Simulation summary

formula  space group  case  functional  remark  result  measured
K₂TlVSe₄  I4̄2m  +1% uniaxial strain along [001]  PBEsol  -  cell volume per atom 29.4 Å3/atom  -
WN  Pm-3m  +2% biaxial strain in the (001) plane, other dimensions held  PBEsol  -  density of states within about 0.2 eV of the Fermi energy 0.301 states/eV per atom; ħω_p (directional average) 5.379 eV; Drude plasma frequency for light polarized in the basal plane 5.380 eV; ωp ∥ c 5.378 eV; directionally averaged resistivity–mean free path product 11.44 10⁻¹⁶ Ω m²; (ρλ)_ab 11.50 10⁻¹⁶ Ω m²  -
CuScAl4O8  R3m  -  HSE06  without LO-TO splitting  ω_max(Γ) 770 1/cm  -
CoBiS  Pmn2₁  +1.5% biaxial strain in the (010) plane  PBEsol  -  cell volume per atom 17.9 Å3/atom  -
α-PbO2-type tin dioxide  -  -  r2SCAN  -  unit cell dimension a 4.732 Å; lattice constant b 5.744 Å; c-axis lattice parameter 5.238 Å; density ρ 7.031 g/cm3; average nearest-neighbor distance 2.035 Å; minimum distance from O to its nearest neighbors 2.035 Å  a = 4.714, b = 5.727, c = 5.214 Å (powder, X-ray diffraction, on the paper's own axes); SnO2 (cassiterite, P42/mnm): density = 7 g/cm³ (synthetic)
L10 CoPt  P4/mmm  +2% uniaxial strain along [001], other dimensions held  SevenNet-l3i5 (machine-learned potential)  without LO-TO splitting  ω_max(Γ) 209 1/cm  -
ordered Mg₀.₅Zn₀.₅S  I4̄2d  at 4 GPa  r2SCAN  -  lowest zone-centre optic mode frequency (negative when imaginary) 97.15 1/cm; average high-frequency dielectric constant 4.530; zero-frequency electronic refractive index (directional average) 2.128; optical birefringence (extraordinary minus ordinary) 0.015  -
TiZrTa₂Si₂  I4mm  -  HSE06  -  cell volume per atom 17.3 Å3/atom  -